Crystal; Case; Functional; Remark; Work function φ [eV]; experiment
rock-salt CTi; (001)-oriented surface, 6.4 Å thin film; WC; doubtful; 4.44; work function = 3.8 eV ((001) face, experiment quoted from Oshima et al.)